Compound; Space group; Case; Method; Remark; Result; experimental value
Hf4TiN5; I4/m; (100) surface, 10.6 Å film; DFT-HSE06; -; work function 2.2 eV; -
RbCu2I3; Pnma; (001) surface, 16.6 Å film; DFT-HSE06; -; ionization potential 6.1 eV; -
Nb₁₄WZn; P4/mmm, no. 123; neutral Zn-on-Nb antisite (Zn_Nb) (site 2 of 5), 32-atom simulation cell; r²SCAN+SOC; -; density of states within about 0.4 eV of the Fermi level 0.970 states/eV per atom; -
TaTiRu₂Ni₂Pt₂; Cmmm, no. 65; -; vdW-DF2; doubtful: it includes the strain energy of another functional's geometry; energy of mixing from TaRuNiPt and TiRuNiPt in the Pmmm structure -2.226 meV/atom; -
TaReS4; P-1; -; optB88-vdW; -; density of states within about 0.4 eV of the Fermi level 0.333 states/eV per atom; -
La₃Ni₄Si₂(110) slab; C2/m, no. 12; film 14.9 angstroms in thickness; DFT-PBEsol; -; work function 3.4 eV; -
LiSr₂RuO₆; I4/m, no. 87; -; r²SCAN+rVV10; -; "density of states within about 0.2 eV of the Fermi level 0.370 states/eV per atom; spin polarisation near the Fermi level 93.43 %; largest spin moment on one atom 0.612 μB"; -
VRuCoSi3; R3m; neutral Ru vacancy, 24-atom cell; DFT (LDA); -; density of states within about 0.4 eV of the Fermi level 0.558 states/eV per atom; -
V2Pd9Al; P4/mmm; -; DFT-PBEsol; -; "density of states within about 0.4 eV of the Fermi level 0.813 states/eV per atom; spin polarisation near the Fermi level 50.85 %; largest spin moment on one atom 0.814 μB"; -
SrPt₂InSb(010) slab; P2₁/m, no. 11; film 9.0 angstroms in thickness; DFT-HSE06; -; theoretical band gap 0.0 eV; -
Y4Co4Ga; C2/m; neutral Co interstitial, 27-atom cell; DFT-r2SCAN; -; density of states within about 0.4 eV of the Fermi level 1.000 states/eV per atom; -
RuCo2Al3; P4/mmm; neutral Co vacancy, 24-atom cell; DFT-HSE06; -; density of states within about 0.4 eV of the Fermi level 0.262 states/eV per atom; -
PbFCl-type CaFCl; -; +1.2% biaxial strain in the (001) plane; DFT-HSE06; -; "theoretical widest gap near the Fermi level 7.233 eV; theoretical gap between filled and empty levels 7.233 eV"; -
Fe₄Co₃Ni; Pmmm, no. 47; -; DFT-r2SCAN; -; "lattice constant a 2.873 Å; lattice constant b 3.981 Å; lattice constant c 7.980 Å; density 8.350 g/cm³; mean distance to the nearest neighbour 2.446 Å; mean distance from Ni to its 14 nearest neighbours 2.619 Å"; -
rock-salt zirconium nitride; Fm3̄m, no. 225; vanadium incorporated on the Zr sublattice, 12.5% V doping; DFT-r2SCAN; -; "lattice constant a 4.553 Å; mean distance from the doped site to its 6 nearest neighbours 2.256 Å; change in volume per atom -2.275 %"; -
Pd₄BiAs₃; Imm2, no. 44; -; DFT-r2SCAN; -; formation energy -0.3 eV per atom; -
SrPd₃CuB; P6/mmm, no. 191; neutral missing Pd atom (v_Pd), supercell size: 36 atoms, reference: pure elements; DFT-HSE06; doubtful: it includes the strain energy of another functional's geometry; formation energy 2.4 eV; -
ZrTiO4; P-421m; (100) surface, 7.1 Å film; DFT-HSE06; -; theoretical smallest direct gap 4.322 eV; bulk ZrTiO4 (alloy, Pbcn): band gap 3.65 eV (diffuse reflectance at room temperature)
ScHf₂NiCu₂Al₃(010) slab; Amm2, no. 38; film 11.1 angstroms in thickness; DFT-PBEsol; -; surface energy 2.3 J/m²; -
Cu₃IrIn₈; Pm3̄m, no. 221; -; DFT-HSE06; doubtful; "transverse speed of sound in a polycrystal 2.010 km/s; elastic Debye temperature 240.8 K"; -
VAu4; Fmmm; neutral H interstitial, 30-atom cell, V-rich; r²SCAN+D3(BJ)-ATM; doubtful: it includes the strain energy of another functional's geometry; formation energy 0.8 eV; -
InBiTe₂(112̄0) slab; R3m, no. 160; film 13.1 angstroms in thickness; DFT-HSE06; -; theoretical smallest direct gap 1.081 eV; -
Ni6Zn2C; Fm-3m; -; DFT-PBEsol; -; theoretical band gap 0.0 eV; -
Sr2Zn4Ga3Ge; C222; -; mBEEF; -; density of states within about 0.4 eV of the Fermi level 0.345 states/eV per atom; -
Ta₂Ru; Cmcm, no. 63; -; r²SCAN+SOC; -; density of states within about 0.4 eV of the Fermi level 0.712 states/eV per atom; -
IrB2; Pmmn; -; WC; doubtful: it includes the strain energy of another functional's geometry; formation energy -0.1 eV per atom; -
BaCaCuO₃; P1̄, no. 2; -; rev-vdW-DF2; -; density of states within about 0.4 eV of the Fermi level 0.126 states/eV per atom; -
CdZn₄Se₃Te₂; Imm2, no. 44; -; DFT-PBEsol; -; "hole mass (harmonic mean over directions) 0.182 m_e; shear modulus (Hill average) 22.92 GPa; Young's modulus (Hill average) 60.49 GPa; Poisson's ratio (Hill average) 0.320; longitudinal speed of sound in a polycrystal 3.929 km/s"; -
V₄Fe₅Ga(110) slab; P4/mmm, no. 123; film 8.0 angstroms in thickness; DFT-r2SCAN; doubtful; "density of states within about 0.2 eV of the Fermi level 0.839 states/eV per atom; spin polarisation near the Fermi level -23.88 %; largest spin moment on one atom 2.070 μB"; -
Zr₃C₂(112̄0) slab; R3̄m, no. 166; film 9.9 angstroms in thickness; DFT-r2SCAN; -; work function 3.0 eV; -
Ag₅Al₃(100) slab; C2/m, no. 12; film 13.9 angstroms in thickness; DFT-PBEsol; -; surface energy 1.0 J/m²; -
NbAu; Cmme; (100) surface, 3.6 Å film; DFT-HSE06; doubtful: it includes the strain energy of another functional's geometry; surface energy 1.8 J/m²; -